Compound & Space group & Case & experiment & Method & Remark & Result \\
\hline
W(110) surface & - & 11.2 Å thin film & work function = 5.22 eV (bcc, (110) face) & PW91 & - & vacuum work function 4.86 eV \\
GeSi$_{3}$C$_{4}$ & No. 156 & N$_{\mathrm{C}}$ (site 4 of 4), substitution level 1/16 & - & GFN1-xTB (tight binding) & - & calculated largest energy gap near the Fermi level 2.137 eV; calculated energy gap between occupied and unoccupied states 0.000 eV \\
Sc2InN3 & I4/mmm & (110) surface, 9.2 Å film & - & PBE & - & surface energy 0.95 J m⁻² \\
ilmenite-type MgSnO$_{3}$(0001) surface & - & 9.4 Å thin film & - & LDA & - & EA 3.06 eV \\
KMgP & No. 67 & Ba$_{\mathrm{K}}$, biaxially strained by -4.5% in the ordered crystal's own (110) plane, 1 out of 8 & - & LDA & - & substitutional energy 0.22 eV \\
Y$_{2}$Sc$_{2}$In$_{3}$N$_{7}$ & No. 44 & - & - & r²SCAN+rVV10 & doubtful: it includes the strain energy of another functional's geometry & ΔE$_{f}$ -1.20 eV/atom \\
FeCoPd$_{2}$ & No. 47 & Mn$_{\mathrm{Fe}}$, substitution level 1/8 & - & MACE-MPA-0 (machine-learned potential) & - & substitutional energy -0.22 eV \\
WSeS & No. 164 & free-standing 2D crystal, 1 monolayer & WSeS (P3m1): optical gap = 1.84 eV (film, 1 layer, photoluminescence band centre) & optB88-vdW & - & calculated electronic band gap 1.85 eV \\
TiVO$_{4}$ & No. 11 & - & - & PBEsol & - & volume per atom 15.9 A^3/atom \\
SnGeSi2O8 & P1 & - & - & PBEsol & doubtful & hole eff. mass (directional harmonic avg.) 3.140 m0 \\
1T-TiSSe & P3m1 & sheet, 1 layer & - & LDA & - & vacuum work function 5.65 eV \\
Ca$_{2}$Ir$_{2}$S$_{5}$O & No. 38 & - & - & SevenNet-l3i5 (machine-learned potential) & doubtful: the cell and its end members may not have kept one structure & mixing energy relative to CaIrO$_{3}$ and CaIrS$_{3}$ in the Cmcm structure 119.3 meV atom⁻¹ \\
MgNiF4 & Cmmm & (100) surface, 6.6 Å film & - & PBE & - & net magnetization 0.33 Bohr magnetons per atom \\
Mn$_{2}$SiGe(100) surface & No. 4 & 9.2 Å thin film & - & PBE & - & mean NN distance 2.372 Å; slab thickness d between the centres of the outermost atoms 8.028 Å; min. internuclear distance 2.322 Å \\
Li2ClBr & P4/mmm & (110) surface, 5.3 Å film & - & PBE+D3(BJ) & - & calculated lowest direct bandgap 5.531 eV \\
SnGe$_{2}$SiO$_{8}$ & No. 5 & Ga$_{\mathrm{Ge}}$, substitution level 1/4 & - & PBEsol & - & a 6.835 Å; length of lattice vector b 7.009 Å; lattice parameter c 7.506 Å; ⟨d⟩ from the doped site to its 4 NNs 1.838 Å; atomic volume change ΔΩ/Ω$_{0}$ -2.227 % \\
InAl$_{2}$Sb$_{3}$(11-20) surface & No. 156 & 6.7 Å thin film & - & PBEsol & - & surface energy 0.57 J m⁻² \\
Sr$_{2}$Ca$_{4}$SnGeO$_{2}$ & No. 65 & - & - & SevenNet-0 (machine-learned potential) & - & Hill shear modulus 28.28 GPa; E$_{Hill}$ 71.45 GPa; maximum zone-centre vibrational frequency of the computational cell 328.6 cm^-1; mixing energy relative to Sr$_{6}$SnGeO$_{2}$ and Ca$_{6}$SnGeO$_{2}$ in the P4/mmm structure 8.173 meV atom⁻¹; Poisson's ratio from the Hill-averaged bulk and shear moduli 0.263; v$_{L}$ (polycrystal) 4.746 km/s \\
CdHgTe$_{2}$ & No. 156 & neutral H$_{\mathrm{i}}$, 36-atom cell, μ$_{i}$ = μ$_{i}$(pure element) & - & LDA & doubtful: it includes the strain energy of another functional's geometry & E$_{f}$ 0.99 eV \\
Ag$_{3}$La & No. 225 & - & - & r2SCAN & - & calculated electronic band gap 0.00 eV \\
W2S3Se & P3m1 & neutral S vacancy (site 2 of 3), 24-atom cell & - & rev-vdW-DF2 & - & mean outward displacement of first-shell atoms from the defect site -0.053 Å; largest displacement of a host atom 0.062 Å \\
MgZn$_{5}$S$_{2}$Se$_{3}$Te & No. 6 & - & - & MACE-MPA-0 (machine-learned potential) & - & volume per atom 24.0 A^3/atom \\
Hf$_{3}$TiO$_{8}$ & No. 121 & - & - & LDA & - & calculated largest energy gap near the Fermi level 3.321 eV; calculated energy gap between occupied and unoccupied states 3.321 eV \\
Ta$_{2}$CN(11-20) surface & No. 156 & 4.8 Å thin film & - & PBEsol & - & mean NN distance 2.014 Å; slab thickness d between the centres of the outermost atoms 3.493 Å; min. internuclear distance 1.995 Å \\